Calculated properties

When Mo4Se3Te5 in Pm is calculated with DFT (PBE), the computed band gap is 0.65 eV. When Sn3Ge3Se3TeS2 in Amm2 (at 0.5 GPa) is calculated with WC (remark: doubtful: the gap is so narrow that the bands may be crossed or inverted), the computed band gap is 0.06 eV. When YTaO4 (P2/c) is measured, the band gap is 5.1 eV (powder, absorption edge and luminescence excitation). We ran PBE0 on M'-YTaO4 in P2/c, #13 and found that its computed band gap is 6.41 eV. In the lab, BiI3 (R-3) shows a band gap of 1.67 eV. We ran r²SCAN+D3(BJ) on BiI3 in P-3, #147 and found that its computed band gap is 2.72 eV. When NaNF6 in Fm-3m, #225 is calculated with DFT (PBEsol), the computed band gap is 1.77 eV. When LiLu4AlSe8 in F-43m (+1.2% biaxial strain in the (110) plane) is calculated with DFT (PBE), the computed band gap is 0.54 eV. We ran HSE06@PBE on B4N3P in Cm, #8 (-1.5% biaxial strain in the (001) plane) and found that its computed band gap is 1.81 eV. When TlTe in I4/mcm, #140 (+1% biaxial strain in the (100) plane) is calculated with DFT (r2SCAN), the computed band gap is 0.00 eV. We ran PBE+D4 on a 2D sheet of Tl3Ga3S2Se4 and found that its computed band gap is 1.21 eV. Measurements on Cd0.5Zn0.5Se (alloy, F-43m) find a band gap of 2.1 eV (experimental value quoted from Adachi's 2009 compilation). We ran DFT (r2SCAN) on ordered Cd0.5Zn0.5Se in R-3m, #166 and found that its computed band gap is 0.00 eV. When In2S2Se in P-3m1, #164 (on the lattice of Sc2S2Se) is calculated with PBE+D3(BJ), the computed band gap is 0.00 eV. Experimentally, AlAs (zincblende, F-43m) has a band gap of 2.15 eV (298 K). We ran GW (G0W0@LDA) on WZ AlAs and found that its computed band gap is 2.12 eV. We ran DFT (PBEsol) on W5Mo2 in I4/mmm, #139 and found that its computed band gap is 0.00 eV. When ordered W0.25Mo0.75 in P2/m, #10 (-3% biaxial strain in the (001) plane) is calculated with PW91, the computed band gap is 0.00 eV. When NbAl2 in Fm-3m, #225 is calculated with AM05, the computed band gap is 0.00 eV. Measurements on K3Sb (cubic, Fm-3m) find a band gap of 1.4 eV (p-type). When cubic K3Sb in Fm-3m, #225 (at 2 GPa) is calculated with HSE06@PBE, the computed band gap is 2.26 eV. When VTaC2 in R-3m, #166 (+3% biaxial strain in the (10-10) plane, other dimensions held) is calculated with DFT (PBE), the computed band gap is 0.00 eV. When SrPbHf2O6 in P4/mmm is calculated with WC, the computed band gap is 3.18 eV. When In5Al3N4P4 in P3m1, #156 (+3% biaxial strain in the (0001) plane, other dimensions held) is calculated with DFT (PBE), the computed band gap is 0.00 eV. When Pb2AlBiO6 in Fm-3m, #225 (at 8 GPa) is calculated with revPBE, the computed band gap is 0.30 eV. When MgZnSe2 in Cm (+2.4% uniaxial strain along [001]) is calculated with DFT (PBEsol), the computed band gap is 1.68 eV. We ran optB86b-vdW on Rb2Sn2Cl3I3 in Pmmm, #47 and found that its computed band gap is 0.22 eV. Experimentally, unstrained BaTiO3 (P4mm) has a band gap of 3.4 eV (bulk). We ran GW (G0W0@PBE) on BaTiO3 in Amm2 (-2.4% biaxial strain in the (001) plane) (remark: doubtful: the step to a band edge, which was taken from another method's bands, may not hold here) and found that its computed band gap is 3.67 eV. When Cr2Nb2C3Si in P3m1, #156 (-0.5% biaxial strain in the (0001) plane) is calculated with DFT-LDA, the computed band gap is 0.00 eV. When RbAg2SbTe4 in I-42m, #121 is calculated with DFT-LDA, the computed band gap is 0.00 eV. When Sn2AsBr in Amm2, #38 (at 1.5 GPa) is calculated with DFT (r2SCAN), the computed band gap is 0.00 eV. Measurements on ScCuO2 (3-layer polytype, R-3m) find an optical gap of 3.88 eV (powder, UV-vis absorption spectra). We ran vdW-DF on 2H-ScCuO2 in P63/mmc and found that its computed band gap is 2.42 eV. We ran DFT (PBEsol) on Cs2SnBr6 in Fm-3m, #225 (on the lattice of Cs2SnI6) and found that its computed band gap is 1.73 eV. We ran DFT (PBE) on HfTiSi2C4 in P3m1 (-3% biaxial strain in the (0001) plane) and found that its computed band gap is 0.91 eV. We ran HSE06@PBE on InGaAl8P10 in Cm, #8 (on the lattice of InGaAl8As10) and found that its computed band gap is 2.29 eV. When Ge5SiN8 in F-43m (+3% uniaxial strain along [111]) is calculated with HSE06@PBE, the computed band gap is 2.92 eV. We ran DFT (PBE) on V2TiC3 in P-3m1, #164 and found that its computed band gap is 0.00 eV.